Calculated properties

B1 RbH, neutral rubidium vacancy defect, calculated in a cell of 32 atoms
functional: DFT (LDA)
remark: doubtful: the moment doesn't fit the electron count, so bands are partly filled on this k-mesh
net spin magnetization integrated over the cell: 0.657 Bohr magnetons
max. atomic spin moment ms: 0.047 Bohr magnetons

HgZn2SeTe2 (Cm), Ga substituting for Hg, under +4.5% of biaxial strain in the (10-10) plane (on the ordered crystal's own axes), 1 in 4
functional: DFT (r2SCAN)
substitutional energy: 0.09 eV

Cl3 Cs1 Sr1 (Cm, #8)
functional: LAK
remark: doubtful
volume per atom: 36.2 Å³/atom

MnP-type WP (Pnma, #62), (100) facet, 5.7-Å-thick slab
functional: PET-MAD-S 1.6 (machine-learned potential)
surface energy γ: 2.42 J m-2

ordered Al0.5In0.5GaO3 (P-3m1, #164)
functional: HSE06@PBE
calculated band gap: 3.48 eV

ordered Sc0.5Al0.25In0.25N (Pmm2, #25)
functional: LAK
conduction-band effective mass: 0.59 mₑ

ordered AgGa0.5Al0.5Se2 (I-4, #82), neutral silver vacancy defect (site 2 of 2), calculated in a cell of 32 atoms
functional: PBE+D3(BJ)
calculated maximum bandgap in the neighbourhood of the Fermi energy: 1.134 eV
calculated energy of the lowest unoccupied state relative to the highest occupied state: 0.000 eV

P1 Ru1 Zr1 (P31m, #157)
functional: DFT (r2SCAN)
DOS within ~0.4 eV of EF: 0.480 states/eV per atom

ordered CaTe0.75Se0.25 (Pm-3m, #221)
functional: PET-OMat-S (machine-learned potential)
Voigt–Reuss–Hill shear modulus: 24.64 GPa
VRH Young's modulus: 60.43 GPa
largest normal-mode wavenumber at the simulation cell's Brillouin-zone center: 178.3 cm⁻¹
alloy formation enthalpy from the Fm-3m parent compounds CaSe and CaTe: 30.25 meV per atom
νH: 0.226
polycrystalline longitudinal sound velocity: 4.110 km s⁻¹

Co1 Fe2 Ni1 (I-4m2, #119)
functional: PET-OMat-S (machine-learned potential)
formation energy from the elements: 0.01 eV per atom

CuPt-ordered Ga2PAs (R3m), (11-20) surface, 7.8 Å film
functional: PET-OMat-S (machine-learned potential)
surface energy γ: 0.61 J m-2

Al3GaP4 (P-43m)
functional: DFT (PBEsol)
volume per atom: 20.6 Å³/atom

HfTiS2Se2 (P-3m1)
functional: PBE+D3(BJ)
formation energy from the elements: -1.33 eV per atom

TiWO5 (Pmn21), (100) surface, 5.7 Å film
functional: revPBE
electron affinity: 4.88 eV

TiO2-II, (100) facet, 9.1-Å-thick slab
functional: PBE0
calculated direct gap Eg,dir: 4.796 eV
measured: bulk TiO2 (anatase, I41/amd): smallest direct gap = 3.5 eV

ordered W0.5Mo0.5SSe (Cm, #8), ultrathin sheet, 1 layer thick
functional: PBE+D3(BJ)
hole effective mass (harmonic mean over directions): 0.527 mₑ

C1 Ge1 Se1 Zn1 (I212121, #24), lithium-for-zinc substitution, doped with 12.5% lithium
functional: DFT (PBEsol)
net spin magnetization integrated over the cell: 0.926 Bohr magnetons
max. atomic spin moment ms: 0.108 Bohr magnetons

Si2 Ti1, (001) surface slab, thickness ~11 Å, Zr replacing the outermost Ti atoms
functional: DFT (PBEsol)
average nearest-neighbor distance: 2.537 Å
geometric thickness (center to center of the outermost atoms): 8.928 Å
nearest-neighbor distance between a substituted site and the rest of the film: 2.716 Å

quaternary Heusler RuFeCoSi
functional: MACE-MPA-0 (machine-learned potential)
Voigt–Reuss–Hill shear modulus: 99.42 GPa
VRH Young's modulus: 262.3 GPa
second-order elastic constant C11: 335.6 GPa
second-order elastic constant C12: 194.3 GPa
second-order elastic constant C44: 125.0 GPa
νH: 0.319

ordered Mo0.5W0.5S2 (C2/m, #12), ultrathin sheet, 2-layer
functional: vdW-DF-C09
calculated direct gap Eg,dir: 1.711 eV
measured: bulk Mo0.5W0.5S2 (alloy, P63/mmc): smallest direct gap = 1.92 eV (80 K, reflectance)

Al3 Pt2 (P-3m1, #164), germanium-for-aluminum substitution (11-fold site), on 1 of 18 sublattice sites
functional: PW91
DOS within ~0.4 eV of EF: 0.190 states/eV per atom

Mg1 O3 Ti1 (C2/m, #12)
functional: DFT (PBE)
transverse wave speed cT in a polycrystalline solid: 4.058 km s⁻¹
θD from elastic constants: 591.3 K
measured: Mg1 O3 Ti1 (R-3): Debye temperature = 687 K (from elastic constants, from the density and sound velocities measured by Liebermann); Mg1 O3 Ti1 (ilmenite structure, R-3): transverse speed of sound = 4.49 km/s (polycrystal)

Ga1 S1 (P-6m2, #187), ultrathin sheet, 4-layer
functional: PBE+D3(BJ)
VBM depth below vacuum: 5.71 eV
measured: Ga1 S1 (P63/mmc): ionisation energy = 6.5 eV (ultraviolet photoemission in ultrahigh vacuum)

Ge1 Mg1 O3 (Cm, #8)
functional: MACE-MPA-0 (machine-learned potential)
volume per atom: 11.3 Å³/atom
measured: Ge1 Mg1 O3 (C2/c): volume = 10.88 Å³/atom (293 K, diffraction)

In1 Se1 (R3m, #160), ultrathin sheet, 3-layer
functional: PBEsol+D3(BJ)
VBM depth below vacuum: 5.50 eV

Pt1 S3 Se1 Sn1, ultrathin sheet
functional: DFT (PBEsol)
calculated band gap: 1.04 eV

C6 Mo1 Si2 Ti3 (C2, #5), (100) facet, 14.5-Å-thick slab
functional: DFT (PBEsol)
surface energy γ: 1.58 J m-2

N3 Nb2 V1 (Pmn21, #31), (100) facet, 8.7-Å-thick slab
functional: RPBE
vacuum work function: 3.86 eV

Co1 Rh1 (Amm2, #38), (010) facet, 3.7-Å-thick slab
functional: DFT (r2SCAN)
spin polarisation in the vicinity of the Fermi level: -58.42 %
max. atomic spin moment ms: 2.171 Bohr magnetons

tetragonal Fe2As (P4/nmm, #129), (100) facet, 7.3-Å-thick slab
functional: PET-OMat-S (machine-learned potential)
surface energy γ: 1.34 J m-2

Al2 C1 Te1 (R3m, #160), neutral tellurium interstitial, 28-atom simulation cell, with respect to the elemental phases
functional: DFT (LDA)
remark: doubtful: it includes the strain energy of another functional's geometry
formation energy E_f: 0.83 eV

Co3 Ni1 Si8 (Pmmm, #47), neutral cobalt vacancy defect (site 2 of 2), 24-atom simulation cell, with respect to the elemental phases
functional: DFT (r2SCAN)
formation energy E_f: 2.55 eV